Calculated properties

At the r²SCAN+U level, rhombohedral YNiO<sub>3</sub> (R-3, #148) shows a largest site-resolved magnetic moment of 1.47 μ_B, a saturation magnetization of 0.22 T and an energy advantage of parallel spin alignment over the best alternative arrangement of 27 meV per magnetic atom. Experimentally, YNiO3 (phase not stated) has an ordered moment of 1.4 μB (for Ni, Ni2+ site, expanded octahedra, neutron diffraction).
At the r2SCAN meta-GGA level, monoclinic Cu<sub>2</sub>NiTe<sub>2</sub> (P2<sub>1</sub>/m, #11) shows a formation energy from the elements of -0.09 eV per atom.
According to r²SCAN+rVV10, orthorhombic CdBe<sub>4</sub>Te<sub>5</sub>(510) surface (Cmc2<sub>1</sub>, #36) has an ionization potential of 5.49 eV.
At the HSE06 hybrid DFT level, hexagonal Sn<sub>6</sub>SiO<sub>8</sub> (P6<sub>3</sub>mc, #186) shows a formation energy from the elements of -1.55 eV per atom.
At the r²SCAN, against HSE06's band edges level, C on N's site in Li3MgSiN3 (Pbca) shows an E<sub>C</sub> − E<sub>D</sub> of 3.40 eV, a dopant acceptor ionization energy E<sub>A</sub> − E<sub>V</sub> of 1.80 eV and a depth of the defect's deepest level from the nearer band edge of 1.80 eV.
At the r2SCAN meta-GGA level, orthorhombic Ta<sub>2</sub>Au<sub>6</sub>Al (Fmmm, #69) shows a total magnetic moment per atom of 0.00 μ_B/atom.
At the r²SCAN+rVV10 level, orthorhombic Si<sub>2</sub>BC<sub>2</sub>P(310) surface (Cmc2<sub>1</sub>, #36) shows a surface energy γ of 2.32 J m⁻².
At the r²SCAN+rVV10 level, triclinic Sb<sub>3</sub>AsO<sub>6</sub>(010) surface (P-1, #2) (against: water) shows an ionization energy (IE) calculated with a semilocal XC functional of 5.91 eV and a χ (semilocal DFT) of 3.33 eV.
At the r2SCAN meta-GGA level, monoclinic CaBi<sub>2</sub>MgCdI<sub>2</sub>Br<sub>10</sub> (C2, #5) shows a bulk modulus K of 10 GPa.
At the a fit to the RPA's screening (on r²SCAN's bands) level, rhombohedral ThMo<sub>6</sub>Se<sub>3</sub>S<sub>5</sub> (R3, #146) shows a screening parameter μ of 1.38 Å⁻¹.
According to r2SCAN meta-GGA, hexagonal La<sub>2</sub>CuGa<sub>3</sub>(10-13) surface (P-6m2, #187) has a surface energy γ of 1.08 J m⁻².
According to r²SCAN+rVV10, tetragonal NaPrTe<sub>2</sub> (I4<sub>1</sub>/amd, #141) has a volume of 33.1 Å^3/atom. Measurements on NaPrTe2 (Fd-3m) find a volume of 33.19 Å³/atom (diffraction).